DFT-PBEsol gives hexagonal TaRuCo (P6_3/mmc) (+3% [0001] uniaxial strain) a lowest zone-centre optic mode frequency (negative when imaginary) of 90.84 cm⁻¹.
DFT-HSE06 gives tetragonal Mo2AlSb3 (P-4m2) (in the unit cell of Nb2AlSb3) a near-Fermi-level density of states (DOS, window half-width ≈ 0.2 eV) of 0.616 states/eV per atom.
DFT-PBEsol gives hexagonal ScZrN (P-6m2) ((11-20)-plane biaxial strain: +0.75%) (remark: without LO-TO splitting) a highest-frequency Γ mode without LO–TO splitting of 549 cm⁻¹.
r2SCAN+D3(BJ) gives orthorhombic YSeO (Cmce) a hole effective mass mh* harmonically averaged over directions of 0.397 m_e.
DFT-r2SCAN gives trigonal CaBiAsO6 (P312) a mass density of 5.915 g/cm3, a mean distance to the closest neighbouring atom of 1.939 angstrom, a lattice parameter a of 5.204 angstrom, a lattice parameter c of 5.026 angstrom and an avg. NN distance at the Ca site (6 neighbors) of 2.401 angstrom.
DFT-PBEsol predicts that trigonal Ba3SrNb2O9 (P-3m1) has a calculated energy gap of 3.06 eV.
DFT-HSE06 predicts that Li3PSSe3 (Cm) (remark: without LO-TO splitting) has a highest-frequency Γ mode without LO–TO splitting of 528 cm⁻¹.
WC gives B2 NiAl (Pm-3m) a near-Fermi-level density of states (DOS, window half-width ≈ 0.2 eV) of 0.415 states/eV per atom and an average band velocity magnitude at EF of 6.993 10⁵ m/s.
DFT-r2SCAN predicts that In2GaN3 (I-4m2) (remark: without LO-TO splitting) has a highest-frequency Γ mode without LO–TO splitting of 626 cm⁻¹.
r2SCAN+SOC predicts that tetragonal ZrPdIn5 (P4/mmm) has an average volume per atom of 22.1 Å³/atom.
DFT-PBEsol gives hexagonal Zr4AlSiN2 (P-6m2) an average volume per atom of 15.6 Å³/atom.
DFT-PBEsol predicts that trigonal Y2AlN3 (P-3m1) has a Hill shear modulus of 97.17 GPa, a VRH Young's modulus of 248.3 GPa, a C11 of 320.1 GPa, a C12 of 135.5 GPa and a C13 of 96.46 GPa.
SevenNet-0 (machine-learned potential) predicts that tetragonal Ti2NbZn3 (P4/mmm) has an E_f of -0.22 eV atom⁻¹.
PET-OMat-S (machine-learned potential) gives tetragonal ordered TiIn0.5Ga0.5 (P4/mmm) an average volume per atom of 17.5 Å³/atom.
DFT-PBEsol gives tetragonal Ag5InGe (P4/mmm) an average volume per atom of 18.2 Å³/atom.
rMS-RPBEl predicts that tetragonal AgBiF4 (P4/mmm) has an E_f of -1.70 eV atom⁻¹.
DFT-r2SCAN predicts that tetragonal SbSO (I4/mmm) has an average volume per atom of 17.5 Å³/atom.
DFT-r2SCAN gives gamma-silicon nitride a lowest zone-centre optic mode frequency (negative when imaginary) of 318.7 cm⁻¹, a mean phonon thermal conductivity κph at a temperature of 300 K of 117.4 W m⁻¹ K⁻¹ and a direction-averaged lattice contribution to the thermal conductivity at room temperature with every element isotopically pure of 121.1 W m⁻¹ K⁻¹. As measured, Si3N4 (phase not stated) has a thermal conductivity of 0.19 W/(cm K) (300 K).
Stillinger-Weber (force field) gives rhombohedral Cd4ZnS2Te3 (R3m) a lowest zone-centre optic mode frequency (negative when imaginary) of 34.14 cm⁻¹.
rVV10 predicts that monoclinic ordered GeS0.5Se1.5 (Cm) has an electron band mass of 0.46 m_e.
DFT-PBEsol gives cubic ZrCr2Mn (F-43m) a calculated energy gap of 0.00 eV.
optB88-vdW predicts that purple plague (AuAl2) (Fm-3m) has an average volume per atom of 18.5 Å³/atom. In experiments on it, the volume is 18.00 Å³/atom (diffraction).
DFT (LDA) predicts that MgPt2In (P4/mmm) (remark: doubtful) has an average band velocity magnitude at EF of 9.616 10⁵ m/s.
BEEF-vdW gives MgCdPb2P4 (I-4) an average volume per atom of 27.9 Å³/atom.